Calculated properties

NiPt₃Ge₂Si₂ in Pm, No. 6, -2.4% biaxial strain parallel to (001) / PET-OMat-S (machine-learned potential) / atomic volume 15.0 Å3/atom
Au₄C₂Ge in R3m, No. 160, under 3 GPa pressure / PET-OMat-S (machine-learned potential) / atomic volume 15.9 Å3/atom
Tl₉Sb₂AsS₉ in P3m1, No. 156, +3% biaxial strain parallel to (11-20) / PET-OMAD-S (machine-learned potential) / atomic volume 27.3 Å3/atom
ZrSi₇C₈ in P3m1, No. 156 / SevenNet-l3i5 (machine-learned potential) / atomic volume 11.2 Å3/atom
Cd₃Se₂Te in P3m1, No. 156, +2% biaxial strain parallel to (0001) / bond-order (force field) / atomic volume 30.3 Å3/atom
Pd₂Ca₂Ge in Fdd2, No. 43, +1% biaxial strain parallel to (100) / PBEsol / atomic volume 21.2 Å3/atom
SnHfO3 in Pm-3m / PBEsol / atomic volume 13.8 Å3/atom
InAl3As4 in P-43m, +1.5% uniaxial strain along [001] / PBE / atomic volume 25.0 Å3/atom
YScMgO₄ in Aem2, No. 39 / PBE / atomic volume 12.3 Å3/atom
CoMnSeTe in P3m1, No. 156 / PBEsol / atomic volume 16.9 Å3/atom
HgSnN2 in R3m, -1.2% uniaxial strain along [11-20] / revPBE / atomic volume 17.6 Å3/atom
Cd4SSe2Te in Pm, +0.75% biaxial strain in the (010) plane / PET-MAD-S 1.6 (machine-learned potential) / atomic volume 29.6 Å3/atom
Mo₃WN₄ in P6₃mc, No. 186 / PBE / atomic volume 10.2 Å3/atom
lanthanum yttriate in P3m1, No. 156 / SevenNet-0+D3(BJ) (machine-learned potential) / atomic volume 15.0 Å3/atom
L12 Ir₃Ta / LDA / atomic volume 14.3 Å3/atom; vs expt.: volume 14.67 Å³/atom (diffraction)
ZrY₂Ba in P-6m2, No. 187, uniaxially strained by -1% along [1-100] / PBEsol / atomic volume 31.7 Å3/atom
SnSiO4 in Pmn21, +2.4% biaxial strain in the (001) plane / PBE / atomic volume 10.5 Å3/atom
BiSb₅Te₆ in P3m1, No. 156, +2.4% biaxial strain parallel to (0001) / PET-OMAD-S+D3(BJ) (machine-learned potential) / atomic volume 30.1 Å3/atom
yttrium oxyselenide in P-3m1, No. 164 / PBEsol / atomic volume 16.8 Å3/atom
In₂GeO₂ in C2/c, No. 15 / MACE-MPA-0 (machine-learned potential) / atomic volume 20.2 Å3/atom
VTi₃B₄ in Pm, No. 6 / PBE / atomic volume 10.2 Å3/atom
Co2RuPd2Si5 in P4mm / PET-OMat-S (machine-learned potential) / atomic volume 12.5 Å3/atom
NiPd₂PtGe₄ in Pm, No. 6, +0.5% biaxial strain parallel to (001) / PBE / atomic volume 16.0 Å3/atom
ZrHfCd₂O₆ in R3, No. 146 / WC / atomic volume 13.1 Å3/atom